Calculated properties

1. W<sub>2</sub>VGeSi<sub>5</sub>(010) surface in Fmm2, 6.8 Å film: PBEsol+DMFT long-time d-shell moment in the paramagnet (maximum over sites) 0.324 μ_B, largest instantaneous d-shell magnetic moment 1.872 μ_B, quasiparticle mass renormalization 1.099
2. Sn<sub>3</sub>Rh<sub>2</sub>IrSc<sub>3</sub> in P-62m: rev-vdW-DF2 calculated bandgap energy 0.00 eV
3. CuAgBa<sub>2</sub>(11-20) surface in R3m, 6.9 Å film: r²SCAN+SOC calculated bandgap energy 0.00 eV
4. Ca<sub>4</sub>Rb<sub>2</sub>KCsAs<sub>4</sub> in I4mm: DFT (PBEsol) enthalpy of formation -0.85 eV/atom
5. MnBiSe<sub>3</sub>(010) surface in P2<sub>1</sub>/m, 3.6 Å film: HSE06 hybrid DFT maximum local spin moment 3.965 μ_B
6. Cd<sub>2</sub>Cu<sub>9</sub>Ca, film with its surfaces parallel to the (100) planes, about 8 Å thick, with Ag for the outermost Cd: SG4 DOS within ~0.2 eV of E<sub>F</sub> 0.386 states/eV per atom
7. double perovskite MoMgBa<sub>2</sub>O<sub>6</sub>, Zn-for-Mg substitution, 1 in 4: HSE06 hybrid DFT calculated maximum gap around the Fermi energy 3.475 eV, calculated E<sub>LUMO</sub> − E<sub>HOMO</sub> 3.475 eV; vs measured: undoped MoMgBa2O6 (Fm-3m): band gap = 2.7 eV (powder, diffuse reflectance)
8. Al<sub>7</sub>Cu in P1, neutral Al vacancy (next to 10 Al and 2 Cu), 32-atom cell, Al-rich: DFT-LDA (remark: doubtful: it includes the strain energy of another functional's geometry) E<sub>f</sub> 0.80 eV